DFT results

Calculations on a random alloy of Ni0.75Mg1.25V2O7 in P21/c with HSE yield a theoretical band gap of 4.13 eV.

With r2SCAN+U+rVV10, we obtain for V2O2BrCl in Pmm2 a theoretical band gap of 1.43 eV.

With HSE, we obtain for a statistically disordered mixed crystal of Si1−xSnx (x = 0.067) in Fd-3m a theoretical band gap of 1.08 eV.

Calculations on a statistically disordered mixed crystal of Cu2ZnSiSe3.583S0.417 in Pmn21 with HSE yield a theoretical band gap of 1.77 eV.

Calculations on a statistically disordered mixed crystal of (VxRu1−x)2O5 (x = 0.875) in Pmmn with HSE yield a theoretical band gap of 2.05 eV.

With HSE, we obtain for a statistically disordered mixed crystal of CdxGe1−xTe (x = 0.743) in F-43m (remark: The cell didn't keep the structure that is given, since its atoms moved up to 1.1 Å from their sites, so its values are those of a distorted form) a theoretical band gap of 1.45 eV.

With HSE, we obtain for a statistically disordered mixed crystal of CdxMg1−xCN2 (x = 0.367) in R-3m a theoretical band gap of 4.22 eV.

With HSE, we obtain for a statistically disordered mixed crystal of La3Ta0.2Sb0.8O7 in Cmcm a theoretical band gap of 4.82 eV.

Calculations on a random alloy of Sn0.636Si0.364Se2 in P-3m1 with HSE yield a theoretical band gap of 1.05 eV.

Calculations on a random alloy of IrSbS0.25Te0.75 in P213 with HSE yield a theoretical band gap of 1.47 eV.

Calculations on a statistically disordered mixed crystal of NixCo1−xTa2O6 (x = 0.75) in P42/mnm with HSE yield a theoretical band gap of 3.96 eV.

Measurements on CuGeO3 (orthorhombic chain germanate, Pmma) find a band gap of 3.5 eV (optical absorption). With r2SCAN+rVV10, we obtain for CuGeO3 in C2/m a theoretical band gap of 1.54 eV.

With r2SCAN+U, we obtain for MgNi2O4 in I41/a a theoretical band gap of 0.37 eV.

Calculations on a statistically disordered mixed crystal of BaZrxTi1−xO3 (x = 0.762) in Pm-3m with HSE yield a theoretical band gap of 4.27 eV.

With r2SCAN+rVV10, we obtain for Ca4Bi2O in I4/mmm a theoretical band gap of 1.15 eV.

With HSE, we obtain for a statistically disordered mixed crystal of Gd2Ti1.5Sn0.5O7 in Fd-3m a theoretical band gap of 4.72 eV.

In the lab, Co3In2S2 (R-3m) shows a band gap of 0 eV (a metal, no gap). With r²SCAN, we obtain for shandite Co3In2S2 a theoretical band gap of 0.00 eV.

Calculations on a random alloy of LuInSi2O7 in C2/m with HSE yield a theoretical band gap of 5.26 eV.

With r²SCAN, we obtain for Sc4CON2 in I4/mmm a theoretical band gap of 0.00 eV.

Calculations on a statistically disordered mixed crystal of Sr3V0.5Mn1.5O7 in I4/mmm with HSE yield a theoretical band gap of 1.76 eV.

With HSE, we obtain for a random alloy of ZnSnSbAs in I-42d a theoretical band gap of 0.44 eV.

Calculations on a statistically disordered mixed crystal of YGdO3 in Ia-3 with HSE yield a theoretical band gap of 5.38 eV.

With HSE, we obtain for a statistically disordered mixed crystal of BiFexAl1−xO3 (x = 0.125) in R3c a theoretical band gap of 3.72 eV.

With HSE, we obtain for a statistically disordered mixed crystal of AlN1−xSbx (x = 0.033) in P63mc a theoretical band gap of 3.51 eV.

Calculations on Ho6CoTe2 in P-62m with r2SCAN+rVV10 (remark: 4f levels left out) yield a theoretical band gap of 0.00 eV.

Calculations on a statistically disordered mixed crystal of GexHf1−xO2 (x = 0.976) in P42/mnm with HSE yield a theoretical band gap of 3.74 eV.

Calculations on a statistically disordered mixed crystal of YxLa1−xCoO3 (x = 0.25) in Pnma with HSE yield a theoretical band gap of 2.72 eV.

In experiments on Cu2CdGeSe4 (I-42m), the band gap is 1.29 eV (300 K). With r²SCAN, we obtain for stannite Cu2CdGeSe4 a theoretical band gap of 0.16 eV.

With r2SCAN+rVV10, we obtain for YbSnBr4 in P2/m a theoretical band gap of 0.34 eV.

Calculations on a statistically disordered mixed crystal of AgAl(S1−xSex)2 (x = 0.375) in I-42d with HSE yield a theoretical band gap of 2.72 eV.

As measured, RuAs2 (Pnnm) has a band gap of 0.69 eV (powder, temperature-dependent resistivity). Calculations on marcasite-type RuAs2 with r²SCAN yield a theoretical band gap of 0.57 eV.

Calculations on a statistically disordered mixed crystal of (VxMn1−x)2O5 (x = 0.9375) in Pmmn with HSE yield a theoretical band gap of 2.76 eV.